DFT results

Within DFT-PBE, the Au-In compound AuIn4 (Ccce, orthorhombic) (-0.75% (001) biaxial strain) is found to have a lattice constant a of 6.379 Å, a lattice constant b of 12.29 Å, a lattice constant c of 6.586 Å, a density of 8.439 g/cm³, a mean distance to the nearest neighbour of 2.896 Å and a shortest distance from Au to its first shell of neighbours of 2.896 Å.
FeSi2 (P4/mmm) was studied in DFT-r2SCAN, where its lowest optical phonon at the zone centre (negative if imaginary) equals 237.7 cm⁻¹.
SbBN2 (C2/m, monoclinic) (+2.4% (100) biaxial strain) was studied in rVV10 (remark: doubtful: the gap is so narrow that the bands may be inverted), where its mean electron effective mass equals 0.52 m_e.
Within DFT-PBEsol, ordered Ta0.25Nb0.75N (C2, monoclinic) (shear strain of +2.25% between the [100] and [001] directions) is found to have an energy relative to the unstrained cell of 4.936 meV/atom and a shear stress of 6.620 GPa.
the scandium copper indium oxide ScCu2InO4 (P-3m1, trigonal) (-2% strain applied along the [1-100] axis) was studied in DFT-PBE, where its mean transverse strain equals 0.487 %.
Within DFT-PBE, Ca3HgCu2O6 (P2/m) is found to have a density of 5.719 g/cm³, a mean distance to the nearest neighbour of 2.073 Å, a lattice constant a of 5.114 Å, a lattice constant b of 4.058 Å, a lattice constant c of 7.641 Å and a β of the conventional cell of 95.12 °.
Within HSE06@PBE, a sheet of NbS2Br2 is found to have a calculated band gap of 2.56 eV.
the scandium gallium aluminum nitride ScGaAlN3 (I4mm, tetragonal) was studied in MS2 (remark: doubtful), where its mean electron effective mass equals 0.31 m_e.
pyrite-type MgTe2 (Pa-3) was studied in PBE+D3, where its hole mass (harmonic mean over directions) equals 0.598 m_e.
Within DFT-PBEsol, the calcium lead hafnium oxide CaPbHf2O6 (P4mm, tetragonal) (remark: doubtful) is found to have a hole mass (harmonic mean over directions) of 1.691 m_e.
TaSi4C5 (R3m, rhombohedral) was studied in DFT-PBEsol, where its volume equals 11.1 Å³/atom.
wurtzite AlN was studied in MACE-MPA-0+D3(BJ) (machine-learned potential), where its volume equals 10.4 Å³/atom. Experimentally, it has a volume of 10.43 Å³/atom (diffraction).
Within DFT-PBE, the cadmium magnesium zinc telluride Cd2MgZnTe4 (Ama2, orthorhombic) is found to have a density of 5.028 g/cm³, a mean distance to the nearest neighbour of 2.761 Å, a lattice constant a of 9.149 Å, a lattice constant b of 9.168 Å and a lattice constant c of 12.99 Å.
the sodium lutetium bismuth iodide NaLuBiI (P4/mmm, tetragonal) was studied in r2SCAN+rVV10 (remark: doubtful: it includes the strain energy of another functional's geometry), where its formation energy equals -1.12 eV/atom.
the Ta-Al compound Ta3Al5 (Pmmm, orthorhombic) (-2% (001) biaxial strain) was studied in DFT-PBE, where its lattice constant a equals 3.799 Å, its lattice constant b equals 3.996 Å, its lattice constant c equals 8.458 Å, its density equals 8.766 g/cm³, its mean distance to the nearest neighbour equals 2.748 Å and its shortest distance from Al to its first shell of neighbours equals 2.728 Å.
Within rSCAN, the iron zinc oxide Fe5ZnO8 (F-43m, cubic) is found to have a net magnetic moment of 1.00 μB/atom. When Zn0.5Fe2.5O4 (alloy, spinel, Fd-3m) is measured, the saturation moment per atom is 0.829 μB.
Within DFT-PBEsol, the Cu-Sn compound CuSn4 (Ccce, orthorhombic) (remark: doubtful: the k-mesh, or the interpolation on it, may be too coarse) is found to have a lattice constant b of 11.82 Å, a density of 7.661 g/cm³, a mean distance to the nearest neighbour of 2.754 Å, a shortest distance from Cu to its first shell of neighbours of 2.754 Å and a longest distance from Cu to its first shell of neighbours of 2.769 Å.
Hf2Zr2S3Se5 (P3m1, trigonal) (+3% (0001) biaxial strain) was studied in PW91, where its hole mass (harmonic mean over directions) equals 0.530 m_e.
In2Ga2N3As (P3m1) (at 3 GPa) was studied in GFN1-xTB (tight binding), where its volume equals 15.7 Å³/atom.
PbSiC2 (P3m1, trigonal) (lattice fixed to that of SnSiC2) was studied in DFT-PBE, where its mean distance to the nearest neighbour equals 1.972 Å and its mean distance from the Pb site to its 4 nearest neighbours equals 2.161 Å.
Within DFT (LDA), CuAu-ordered GaSb0.5As0.5 (+0.8% (110) biaxial strain) (remark: without LO-TO splitting) is found to have a highest zone-center phonon frequency of 247 cm-1.
Within DFT-PBEsol, ordered SnS0.5Se0.5 (P4/nmm, tetragonal) is found to have a formation energy of -0.44 eV/atom.
Within DFT-PBEsol, Cs2Sn2Cl3Br3 (Pmm2, orthorhombic) (+1.2% (001) biaxial strain) is found to have a volume of 36.3 Å³/atom.
1T-HfSe2 (P-3m1) (-1.5% uniaxial strain along [11-20], other dimensions held) was studied in PBE+D3(BJ), where its mean distance to the nearest neighbour equals 2.660 Å, its shortest distance from Hf to its first shell of neighbours equals 2.660 Å and its longest distance from Hf to its first shell of neighbours equals 2.670 Å.
the chromium nickel telluride CrNiTe2 (P-3m1, trigonal) (uniaxial [11-20] strain of +3%, laterally clamped) was studied in DFT-PBE, where its calculated band gap equals 0.00 eV.
the Gd-La-Ag-Sn compound GdLaAg4Sn4 (P4mm, tetragonal) (+2% (110) biaxial strain) was studied in DFT-PBEsol, where its volume equals 24.0 Å³/atom.
Within DFT-PBEsol, R8 Si (R-3, rhombohedral) is found to have a volume of 17.8 Å³/atom. In experiments on Si (Fd-3m), the volume is 20.02 Å³/atom (300 K, diffraction).
Within HSEsol, a freestanding sheet of platinum sulfide PtS2 is found to have an electron affinity of 4.49 eV.
Li5SbO5 (C2/m) (-1.5% uniaxial strain along [001]) was studied in DFT-PBEsol (remark: doubtful), where its hole mass (harmonic mean over directions) equals 1.323 m_e.
W2Zr2S5Se3 (P3m1, trigonal) (lattice fixed to that of W2Mo2S5Se3) was studied in PBE+D3(BJ), where its mean distance to the nearest neighbour equals 2.485 Å and its mean distance from the Zr site to its 6 nearest neighbours equals 2.491 Å.
Y2GeSnO7 (Cm, monoclinic) (-0.75% (010) biaxial strain) was studied in HSE06@PBE, where its calculated smallest direct gap equals 5.105 eV.
Within PBE+D3(BJ), TaMoS2Se2 (P3m1, trigonal) is found to have a formation energy of -0.91 eV/atom.